Calculated properties

1. H₅K₂Ni (100) surface in #123, spin polarization neglected: r²SCAN surface energy 0.28 J/m²
2. BaAgSeF in P4/nmm: AFQMC on cohesion (against r2SCAN) correction by AFQMC to the cohesive energy -0.05 eV per atom
3. Co₇Hf₂ in #69: PBEsol+DMFT at 600 K with a fixed double counting magnetic ions' share of the states at the poorer edge of the gap by DMFT, taken as 0 if there is no gap or a wide band sets it 0.00 %, mean lasting moment of the Co atoms by DMFT 0.53 μB
4. AsN₃Th₃ (11-26) surface in #148: r²SCAN surface energy 1.01 J/m²
5. Eu2Ni2Ir in Immm: r²SCAN density 10.66 g/cm³, energy above competing phases 29 meV/atom, cohesive energy 4.49 eV/atom, states at Fermi level 1.24 per eV per atom
6. Mg₂O₄V in #141: r2SCANh volume 10.2 Å³ per atom
7. PaNiP in P63/mmc: r²SCAN net magnetic moment 0.00 μB per atom
8. AlFe₄Mg in #216: r²SCAN density 5.56 g/cm³, energy above competing phases 192 meV/atom, cohesive energy 3.93 eV/atom, states at Fermi level 0.57 per eV per atom
9. copper indium diselenide in #33, spin polarization neglected: r²SCAN bulk modulus 61 GPa [experiment: CuInSe2 (I-42d): bulk modulus 75 GPa]
10. MoTaV in #74: PBEsol+DMFT at 600 K with a fixed double counting, paramagnetic paramagnet's gap by DMFT 0.0 eV, mass enhancement by DMFT 1.10, electronic heat capacity coefficient γ by DMFT, per formula unit 3.7 mJ/(mol K²), largest instantaneous local moment along one axis by DMFT 1.85 μB, paramagnet's largest lasting local moment along one axis by DMFT 0.10 μB
11. hexagonal epsilon-niobium nitride: r²SCAN volume 10.9 Å³ per atom [experiment: NbN (Fm-3m): volume 10.47 Å³/atom (diffraction)]
12. La2Pd2O5 in P42/m, (201) surface: r2SCAN+rVV10 surface energy 1.43 J/m²
13. Fe₇Ir (310) surface in #229: r²SCAN surface energy 2.59 J/m²
14. CrGe₃Ti₄ in #140: r²SCAN largest atomic moment 2.55 μB, magnetisation 0.00 T, size of the spin polarisation at Fermi level 0.00 %, lead of parallel spins over the best other order -250 meV per magnetic atom
15. Fe₅Mn in #123, double counting: fixed, bands: pbesol, kelvin: 600: PBEsol+DMFT at 600 K with a fixed double counting, paramagnetic paramagnet's gap by DMFT 0.0 eV, lasting local moment by DMFT 2.92 μB, largest instantaneous local moment along one axis by DMFT 3.28 μB
16. KAg4F5 in I4/m, (100) surface: r2SCAN+rVV10 surface energy 0.51 J/m²
17. Ca6Zn2N in Fm-3m, (111) surface: r²SCAN work function 3.53 eV
18. SnTa₃ in #223: r²SCAN volume 18.5 Å³ per atom [experiment: volume 18.36 Å³/atom (diffraction)]
19. Ga₂O₄V in #91: r2SCAN+U density 5.79 g/cm³, energy above competing phases 35 meV/atom
20. AcBiSe in #129: r2SCAN+rVV10 formation energy -1.69 eV per atom
21. spinel magnesium thioaluminate (100) surface: r²SCAN surface energy 0.52 J/m²
22. Ca₂HP (10-14) surface in #166: r²SCAN surface energy 0.49 J/m²
23. α-strontium aluminate (010) surface: r²SCAN surface energy 1.48 J/m²
24. Hf₂InMo (210) surface in #225: r²SCAN surface energy 2.02 J/m²